Computed values

We ran HSEsol on BaY2Te4 (Pnma) and found that its volume is 34.5 Å³/atom. In the lab, BaY2Te4 (Pnma) shows a volume of 34.95 Å³/atom (diffraction).

When Sm2O2(CO3) (samarium oxycarbonate) (C2/c, no. 15) is calculated with r2SCAN, the volume is 13.0 Å³/atom.

We ran r2SCAN on NdGaGe2O7 (P21/c, no. 14) and found that its volume is 12.4 Å³/atom. Experimentally, NdGaGe2O7 (P21/c) has a volume of 12.31 Å³/atom (diffraction).

We ran r2SCAN+rVV10 on (As4S5)(S8)3 (P1, no. 1) and found that its volume is 27.0 Å³/atom.

We ran HSE06+D3 on Cs6Sb2Se7 (P21, no. 4) and found that its volume is 39.9 Å³/atom.

When SrZn3Al2 (Pnma, no. 62) is calculated with r2SCAN, the volume is 19.6 Å³/atom.

We ran r2SCAN on Sc17HfZr7Al15C32 (Cm, no. 8) and found that its volume is 12.4 Å³/atom.

We ran r2SCAN on LiGdOSe (P4/nmm) and found that its volume is 17.3 Å³/atom.

We ran r2SCAN on Ba24Ir(BO3)8P7 (P3m1) and found that its volume is 22.1 Å³/atom.

We ran r2SCAN on Tl7HgRu8O28 (R-3m, no. 166) and found that its volume is 12.1 Å³/atom.

We ran r2SCAN on Gd8Si4O19 (P1, no. 1) and found that its volume is 13.3 Å³/atom.

When KSc24Te27 (C2/m, no. 12) is calculated with r2SCAN+rVV10, the volume is 26.6 Å³/atom.

When CoBi3 (P21/c, no. 14) is calculated with r2SCAN+rVV10, the volume is 26.1 Å³/atom.

When Dy2O3 (dysprosium oxide) (R-3m, no. 166) is calculated with PBEsol, the volume is 13.2 Å³/atom. In experiments on Dy2O3 (Ia-3), the volume is 15.01 Å³/atom (diffraction).

When Pd3Hg (I4/mmm) is calculated with r2SCAN, the volume is 16.1 Å³/atom.

We ran r2SCAN on SmCo2Si2 (I4/mmm) and found that its volume is 14.9 Å³/atom.

We ran r2SCAN+rVV10 on ScGaS3 (P31c, no. 159) and found that its volume is 21.9 Å³/atom.

When TaPd24Cu2Zn10Al11 (P-3m1, no. 164) is calculated with r2SCAN, the volume is 14.1 Å³/atom.

We ran r2SCAN on B25C6N25 (Imm2, no. 44) and found that its volume is 9.2 Å³/atom.

When Ag2MgGeO4 (Pc, no. 7) is calculated with r2SCAN, the volume is 13.8 Å³/atom.

When BaCaScGaSnO3 (P4/nmm, no. 129) is calculated with r2SCAN, the volume is 18.2 Å³/atom.

We ran r2SCAN on Ti4Nb4W4Tl3 (I4/mmm) and found that its volume is 18.4 Å³/atom.

When CsKGa2O(BO3)2 (C2221) is calculated with r2SCAN, the volume is 17.8 Å³/atom.

When La2Pd2Pb (P4/mbm) is calculated with r2SCAN, the volume is 25.3 Å³/atom. As measured, it has a volume of 24.87 Å³/atom (diffraction).